{"formula": "calcium oxide", "sg": "#194", "case": "-0.75% equibiaxial strain in (0001)", "xc": "PBEsol", "remark": "without LO-TO splitting", "maximum zone-center phonon frequency (no LO-TO splitting) [1/cm]": 528, "experimental value": "unstrained CaO (Fm-3m): highest zone-centre phonon = 311 cm⁻¹"}
{"formula": "AgIr7", "sg": "#123", "case": "-0.5% equibiaxial strain in (110)", "xc": "HSE12s+SOC", "D(E) averaged from about 0.2 eV below to about 0.2 eV above EF [states/eV per atom]": 0.668, "strain energy [meV per atom]": 1.137, "mean in-plane stress (negative in compression) [GPa]": -2.657}
{"formula": "Cu3Au-type TiPt3", "case": "under 8 GPa pressure", "xc": "HISS+SOC", "calculated electronic band gap [eV]": 0.00}
{"formula": "In3B3As4Sb2", "sg": "#156", "xc": "PET-OMat-S (machine-learned potential)", "frequency of the lowest Γ-point optical mode (negative values denote imaginary frequencies) [1/cm]": 27.31}
{"formula": "SrSiO3", "sg": "Pm-3m", "case": "at 10 GPa", "xc": "r2SCAN", "remark": "without LO-TO splitting", "maximum zone-center phonon frequency (no LO-TO splitting) [1/cm]": 686}
{"formula": "platinum diantimonide", "sg": "#225", "xc": "r2SCAN", "ΔEf [eV/atom]": -0.23, "experimental value": "PtSb2 (Pa-3): formation enthalpy = -161 kJ/mol, or -0.556 eV per atom (at 298 K, by direct synthesis calorimetry)"}
{"formula": "SrMg6InGa", "sg": "#99", "xc": "PBEsol+D3(BJ)", "cell volume per atom [A^3/atom]": 23.1}
{"formula": "ordered LiBa0.5Sr0.5Sb", "sg": "#164", "xc": "N12", "G_VRH [GPa]": 24.76, "aggregate Young's modulus Y (VRH) [GPa]": 58.98, "C11 [GPa]": 72.89, "C12 [GPa]": 11.63, "C13 [GPa]": 21.21, "C33 [GPa]": 39.71}
{"formula": "CsZnInBr4Cl2", "sg": "C2", "xc": "PET-OMAD-S (machine-learned potential)", "ΔEf [eV/atom]": -1.25}
{"formula": "Ca3SnSe4", "sg": "#123", "case": "-2.4% biaxial strain in (001), no Poisson relaxation", "xc": "HSE06", "average nearest-neighbour interatomic distance [Å]": 2.911, "minimum first-shell distance around Se [Å]": 2.911, "maximum distance from Se to its first-shell neighbors [Å]": 3.015}
{"formula": "InAuCu2Sn8", "sg": "#139", "xc": "HSE12s", "cell volume per atom [A^3/atom]": 25.2}
{"formula": "hexagonal iron germanide", "xc": "r2SCAN-L", "cell volume per atom [A^3/atom]": 14.2, "experimental value": "FeGe (P213): volume = 12.89 Å³/atom (diffraction)"}
{"formula": "PtPd2Ga", "sg": "#123", "xc": "r2SCAN", "ΔEf [eV/atom]": -0.46}
{"formula": "CaZn4Se4Te", "sg": "#44", "xc": "PBEsol", "remark": "without LO-TO splitting", "maximum zone-center phonon frequency (no LO-TO splitting) [1/cm]": 273}
{"formula": "SnHg2Cd2S5", "sg": "#44", "xc": "r2SCAN", "conduction-band effective mass [m_e]": 0.19}
{"formula": "MgSiPAs", "sg": "#24", "xc": "LAK", "calculated electronic band gap [eV]": 1.90}
{"formula": "AlB2-type TiB2", "sg": "P6/mmm", "case": "-1.2% biaxial strain in the (10-10) plane", "xc": "rSCAN", "cell volume per atom [A^3/atom]": 8.3, "experimental value": "unstrained TiB2 (P6/mmm): volume = 8.59 Å³/atom (diffraction)"}
{"formula": "ordered Li3As0.5Sb0.5", "sg": "#187", "xc": "WC", "conduction-band effective mass [m_e]": 0.28}
{"formula": "V4WCr", "sg": "#123", "xc": "r2SCAN", "frequency of the lowest Γ-point optical mode (negative values denote imaginary frequencies) [1/cm]": -48.22}
{"formula": "kesterite Ag2ZnSnTe4", "case": "+2.25% equibiaxial strain in (001)", "xc": "r2SCAN", "remark": "without LO-TO splitting", "maximum zone-center phonon frequency (no LO-TO splitting) [1/cm]": 175}
{"formula": "Ti2AlC", "sg": "#166", "xc": "OFR2", "cell volume per atom [A^3/atom]": 13.8}
{"formula": "MgO2", "sg": "Pa-3", "xc": "WC", "calculated electronic band gap [eV]": 3.70, "experimental value": "MgO2 (Pa-3): optical gap = 4.41 eV (nanostructure, UV-Vis absorption)"}
{"formula": "SrRh2SiAs", "sg": "I4mm", "xc": "PBEsol", "cell volume per atom [A^3/atom]": 17.9}
{"formula": "SrPdCuGe2", "sg": "#119", "xc": "PET-OMAD-S (machine-learned potential)", "frequency of the lowest Γ-point optical mode (negative values denote imaginary frequencies) [1/cm]": 53.07}